HSE06 predicts that Ta2GeC (P63/mmc) has a computed bandgap energy of 0.00 eV.

r2SCAN gives RuAlCl6 (R-3m) (remark: not the ground state) a net magnetic moment μ of 0.00 μB/atom.

SG4 predicts that AuLi (P2_13) has a volume of 14.8 Å³/atom.

MACE-MPA-0 (machine-learned potential) predicts that CsBeAs (P-6m2) has a frequency of the lowest Γ-point optical mode (negative values denote imaginary frequencies) of 74.55 1/cm.

In experiments on ScAu2Al (Fm-3m), the band gap is 0 eV (a metal, no gap). HISS gives Heusler ScAu2Al a computed bandgap energy of 0.00 eV.

r2SCAN gives MgPd5 (Cmmm) (external pressure of 3 GPa) (remark: without LO-TO splitting) an ω_max(Γ) of 269 1/cm.

PBEsol gives YZn3Ru2 (Cmmm) a bulk modulus K of 140 GPa.

HSE06 gives InGaB2As4 (Amm2) a computed smallest direct gap of 0.747 eV and an orientationally averaged effective hole mass (harmonic average) of 0.171 m0.